Experiment gives bulk PbWO4 (I41/a) a band gap of 4.7 eV (thermoluminescence and photocurrent). When the (001) surface of scheelite-type PbWO4 (I41/a) (6.0 Å film) is calculated with PBE0@PBE, the computed band gap is 4.72 eV.

When a neutral Pb vacancy in AgPb (Pm-3m) (32-atom cell, Ag-rich) is calculated with LDA (remark: doubtful: it includes the strain energy of another functional's geometry), the formation energy is 1.40 eV.

When Zn_{Ga} in Cu₆GaSn (P6̄m2) (on 1 of 6 sublattice sites) is calculated with r2SCAN, the substitution energy is 0.13 eV.

When the SrAg₂ (110) surface (Imma) (film thickness 4.0 Å) is calculated with PBEsol, the work function is 2.93 eV.

We ran PBEsol on the columbite-type SnO₂ (100) surface (film thickness 4.8 Å) and found that its surface energy is 1.66 J/m².

We ran PBE on Pb₃C₂Ge (P3m1) and found that its lattice constant a is 3.982 Å, its lattice constant c is 10.34 Å, its density is 8.405 g/cm³, its mean distance to the nearest neighbour is 2.398 Å and its shortest distance between two atoms is 2.295 Å.

Measurements on the (110) surface of AlSb (F-43m) find an ionisation energy of 5.22 eV ((110) face). We ran RPBE on the B3 AlSb (110) surface (film thickness 8.7 Å) and found that its ionization energy is 4.92 eV.

We ran rev-vdW-DF2 on WMoSi4 (Cmme) (remark: doubtful: it includes the strain energy of another functional's geometry) and found that its formation energy is -0.39 eV per atom.